Computed values

According to HSE12s, rhombohedral BaCa3Rh6Cu2 (R3m) (uniaxially strained by -1.2% along [0001]) has a volume per atom of 17.8 Å³ per atom. At the HISS level, orthorhombic Cd3Zn2S2Te3 (Imm2) shows a computed bandgap energy of 1.90 eV. At the r2SCAN+rVV10 level, Pt3S5Se (R3) shows an E_f of -0.50 eV atom⁻¹. At the TM level, rhombohedral MnS2 (R-3m) (lattice parameters set to TiS2 values) shows a max. atomic spin moment ms of 2.988 Bohr magnetons. When unstrained MnS2 (Pa-3) is measured, the ordered moment is 5 μB (for Mn, 4.2 K). At the r2SCAN level, Zr3InN (Pm-3m) shows a volume per atom of 18.3 Å³ per atom. At the r2SCAN+rVV10 level, trigonal Hf2Sn3S6Se4 (P3m1) shows a reciprocal of the direction-averaged inverse hole effective mass of 0.338 m₀. At the rMS-RPBEl level, tetragonal Zr5PtFe4 (P4/mmm) (spin-unpolarized) shows a computed bandgap energy of 0.00 eV. At the r2SCAN level, hexagonal CaZnPH (P6_3mc) shows a volume per atom of 16.6 Å³ per atom. At the HSE06+D3(BJ) level, triclinic C26H18Se2 (P-1) (external pressure of 0.5 GPa) shows a computed bandgap energy of 2.61 eV. According to PBEsol, cubic YLaAl4 (F-43m) has a VRH Poisson's ratio of 0.223, a polycrystalline longitudinal sound velocity of 5.724 km s⁻¹, a shear sound speed (polycrystalline) of 3.420 km s⁻¹ and a Debye characteristic temperature from elastic data of 409.2 K. At the HSE06 level, fcc Al shows a near-Fermi-level density of states (DOS, window half-width ≈ 0.2 eV) of 0.349 states/eV per atom and an average Fermi velocity of 15.95 10⁵ m/s. According to PBEsol, tetragonal SnGe3Pb6 (I-4m2) (-1.5% equibiaxial strain in (001)) has a near-Fermi-level density of states (DOS, window half-width ≈ 0.2 eV) of 0.184 states/eV per atom, an energy relative to the unstrained structure of 2.510 meV/atom and a mean in-plane stress σ∥ (positive = tensile) of -0.666 GPa. At the PET-MAD-S 1.6 (machine-learned potential) level, monoclinic Y4AsP2Se (P2/m) shows a Voigt–Reuss–Hill shear modulus of 53.38 GPa, an isotropic Young's modulus in the Voigt–Reuss–Hill (VRH) scheme of 129.9 GPa, a VRH Poisson's ratio of 0.216, a polycrystalline longitudinal sound velocity of 5.423 km s⁻¹, a shear sound speed (polycrystalline) of 3.262 km s⁻¹ and a Debye characteristic temperature from elastic data of 374.2 K. According to MACE-MPA-0 (machine-learned potential), tetragonal Ba3Sc2Cu2O5S2 (I4/mmm) (-1% equibiaxial strain in (110)) has an energy relative to the unstrained structure of 1.704 meV/atom and a mean in-plane stress σ∥ (positive = tensile) of -1.617 GPa. According to PBEsol, monoclinic Mg8TiSi3Se16 (Pm) has a volume per atom of 23.2 Å³ per atom. At the LDA level, fcc Ti shows a C44 of 55.35 GPa, a VRH Poisson's ratio of 0.369, a polycrystalline longitudinal sound velocity of 5.863 km s⁻¹, a shear sound speed (polycrystalline) of 2.673 km s⁻¹ and a Debye characteristic temperature from elastic data of 355.9 K. Experimentally, Ti (P63/mmc) has a longitudinal speed of sound of 6130 m/s (293 K) and a Debye temperature of 420 K (low-temperature value). Experimentally, Ti (hcp, P63/mmc) has a transverse speed of sound of 3092 m/s (polycrystal). Experimentally, Ti (α hcp, P63/mmc) has a Poisson's ratio of 0.32. At the LAK level, HfTaZr2Ge2 (P4mm) shows a volume per atom of 19.6 Å³ per atom. According to PBEsol, Mg2Mn4Se4TeS (Cm) (remark: doubtful: the gap is so narrow that the bands may be inverted) has a reciprocal of the direction-averaged inverse hole effective mass of 0.300 m₀. According to PET-OMat-S (machine-learned potential), tetragonal Ti2Co3Ni2Al3 (P4mm) has a volume per atom of 12.4 Å³ per atom. According to LDA, cubic IrCo3 (Pm-3m) (remark: doubtful) has a volume per atom of 10.9 Å³ per atom. At the r2SCAN+D3(BJ) level, triclinic C26H10N4 (P-1) (external pressure of 2 GPa) shows a lattice parameter a of 3.637 Å, a length of lattice vector b of 9.092 Å, a D_calc of 1.642 g/cc, a nearest-neighbor distance averaged over all atoms of 1.190 Å, a shortest bond length from C to its first coordination sphere of 1.080 Å and a longest center-to-vertex distance in the C coordination polyhedron of 1.444 Å. According to PBEsol, monoclinic Na4Y2ScInS8 (C2/m) (+2% equibiaxial strain in (100)) has a median optical transition energy of 5.363 eV, an energy relative to the unstrained structure of 5.123 meV/atom and a mean in-plane stress σ∥ (positive = tensile) of 1.971 GPa. According to rev-vdW-DF2, LiCoCl3 (Cmc21) has an E_f of -1.18 eV atom⁻¹. According to LDA, cubic Mn4N (Pm-3m) (uniaxially strained by +0.8% along [111]) has a near-Fermi-level density of states (DOS, window half-width ≈ 0.2 eV) of 0.927 states/eV per atom, a spin polarization near the Fermi level of 55.08 %, a max. atomic spin moment ms of 2.636 Bohr magnetons, an energy relative to the unstrained structure of 0.779 meV/atom and a uniaxial stress (tension positive) of 3.183 GPa. In experiments on unstrained Mn4N (Pm-3m), the ordered moment is 3.7 μB (for Mn, 300 K, corner Mn site, neutron diffraction). At the LMBJ level, trigonal SrTaBiO6 (P312) shows an average electron effective mass of 0.81 m₀. According to MACE-MPA-0 (machine-learned potential), tetragonal Sc6Ag2Ga3Sn (I4mm) has an E_f of -0.49 eV atom⁻¹. At the revPBE0 level, cubic CaTiPb2O6 (F-43m) (lattice parameters set to SrTiPb2O6 values) shows a computed lowest direct band-gap energy E_dir of 4.189 eV. According to M06-2X, orthorhombic AlBiTe (Pnma) (lattice parameters set to InBiTe values) has a computed bandgap energy of 3.14 eV. At the r2SCAN level, tetragonal Pt4NiAg (P4/mmm) (↑↓↑↓ spin stacking of (110) planes) shows a computed bandgap energy of 0.00 eV. According to mTASK, MnB2 (P6/mmm) has a near-Fermi-level density of states (DOS, window half-width ≈ 0.4 eV) of 0.087 states/eV per atom and a max. atomic spin moment ms of 3.283 Bohr magnetons. Experimentally, it has an ordered moment of 2.6 μB (powder, for Mn, neutron diffraction). According to HSE06, orthorhombic Y5ScIr3Pd3 (Imm2) (remark: doubtful: it includes the strain energy of another functional's geometry) has an E_f of -1.03 eV atom⁻¹. At the rVV10 level, triclinic C7H5NO5 (P-1) (+0.8% equibiaxial strain in (100)) shows a computed lowest direct band-gap energy E_dir of 2.329 eV.